| crystal | space group | case | theory | remark | result | lab value |
|---|---|---|---|---|---|---|
| InNO4 | P3_221 | - | HSE06@PBE | - | calculated bandgap 3.4 eV | - |
| W | Im-3m | - | PET-OMAD-S (machine-learned potential) | - | incompressibility 295 GPa | bulk modulus 311.5 GPa |
| TiMo3N4 | P2/m | -2.4% biaxial strain in (100), no Poisson relaxation | DFT (r2SCAN) | - | calculated bandgap 0.0 eV | - |
| Li2Al2Se3Te | C2 | - | hybrid DFT (HSE06) | - | calculated min. direct gap 3.519 eV | - |
| Pr3CoGa8Sn2 | Pmmm | - | DFT (PBE) | - | enthalpy of formation -0.5 eV per atom | - |
| CaPbF4 | R-3m | +1% biaxial strain parallel to (0001) | DFT (PBEsol) | without LO-TO splitting | highest-frequency Γ mode without LO–TO splitting 322 cm^-1 | - |
| Zr2CN | P4/mmm | -1.5% uniaxial strain along [001] | MACE-MPA-0 (machine-learned potential) | - | mean atomic volume 12 Å³ per atom | - |
| ThCu2 | P6/mmm | - | PET-OMat-S (machine-learned potential) | without LO-TO splitting | highest-frequency Γ mode without LO–TO splitting 193 cm^-1 | - |
| Ga2AlN2Sb | P3m1 | - | DFT (LDA) | - | mean atomic volume 15 Å³ per atom | - |
| W3MoSe8 | P6_3/mmc | - | PET-OMat-S (machine-learned potential) | doubtful: it includes the strain energy of another functional's geometry | enthalpy of formation -0.6 eV per atom | - |
| InGaAl2N4 | Pm | - | DFT (PBE) | - | directional harmonic mean hole mass ⟨1/m_h*⟩⁻¹ 0.544 m₀ | - |
| Rb2PtC2 | P-3m1 | - | DFT (PBE) | without LO-TO splitting | highest-frequency Γ mode without LO–TO splitting 1776 cm^-1 | highest zone-centre phonon 1833 cm⁻¹ (powder, Raman) |
| Ir3PdGeSi3 | Pm | - | DFT (r2SCAN) | - | density of states within about 0.2 eV of the Fermi energy 0.222 states/eV per atom | - |
| YScGaN3 | Imm2 | - | DFT (r2SCAN) | - | enthalpy of formation -1.4 eV per atom | - |
| SnGe2SiO8 | Pmm2 | - | DFT (r2SCAN) | - | directional harmonic mean hole mass ⟨1/m_h*⟩⁻¹ 1.389 m₀; relative energy vs. Imm2 ordering 2.040 meV atom⁻¹ | - |
| AuP2SbSe6 | C2 | constrained to the AgP2SbSe6 lattice | r²SCAN+D3(BJ) | - | electron band mass 0.80 m₀ | - |
| CaB2SnO6 | R-3 | at 3 GPa | DFT (PBEsol) | - | lowest optical phonon frequency at Γ (imaginary shown as negative) 162.3 cm^-1; average high-frequency dielectric constant 3.333; n_avg (long-wavelength limit, mean over directions) 1.826; birefringence (n_e − n_o) -0.143 | CaB2SnO6 (nordenskioldine, R-3) at ambient pressure: size of the birefringence 0.118; CaB2SnO6 (nordenskiöldine, R-3) at ambient pressure: refractive index 1.66 (at 589 nm, along c) |
| FeIn2O4 | Imma | - | PBE+U | - | mean atomic volume 13 Å³ per atom | - |
| MgZnO2 | R-3m | [0001] axis strained by -3%, remaining dimensions unchanged | DFT (PBEsol) | - | ε(0) 14 | - |
| MgSnGe2N4 | Cm | at a pressure of 20 GPa | DFT (PBEsol) | - | mean atomic volume 12 Å³ per atom | - |
| SnCP2H5I3 | Amm2 | - | HSE06@PBE | - | calculated bandgap 1.6 eV | - |
| W2MoO9 | Cmmm | - | MACE-MPA-0 (machine-learned potential) | - | mean atomic volume 14 Å³ per atom | - |
| LiHF2 | R-3m | - | DFT (PBEsol) | - | mean atomic volume 8 Å³ per atom | - |
| Na2TaNbO6 | R3 | - | DFT (PBE) | - | mean atomic volume 12 Å³ per atom | - |
| La5Si3 | I4/mcm | - | AM05 | - | density of states within about 0.4 eV of the Fermi energy 0.937 states/eV per atom | - |
| ZrN | P63/mmc | -1.5% biaxial strain in the (0001) plane | PET-OMAD-S (machine-learned potential) | without LO-TO splitting | highest-frequency Γ mode without LO–TO splitting 631 cm^-1 | - |
| Pt4GeSi3 | Pm | - | DFT (r2SCAN) | - | calculated bandgap 0.0 eV | - |
| TaNbC2 | P4/mmm | - | SevenNet-l3i5 (machine-learned potential) | - | mean atomic volume 11 Å³ per atom | - |
| HgMnS2 | P3m1 | - | MACE-MPA-0 (machine-learned potential) | without LO-TO splitting | highest-frequency Γ mode without LO–TO splitting 266 cm^-1 | - |
| Cs2HfCl6 | Fm-3m | - | hybrid DFT (HSE06) | - | calculated bandgap 5.2 eV | optical gap 5.6 eV (powder, photoluminescence excitation maximum of the intrinsic 375 nm emission) |
| Co2Si | Pnnm | on the lattice of Pd2Si | DFT (PBEsol) | - | mean NN distance 2.367 Å; ⟨d_NN⟩ (Co site, 10-fold coordination) 2.669 Å | - |
| tetragonal PbVO3 | - | alternating spin-up and spin-down (110) planes | DFT (r2SCAN) | - | largest local magnetic moment (spin contribution) 0.979 μB | - |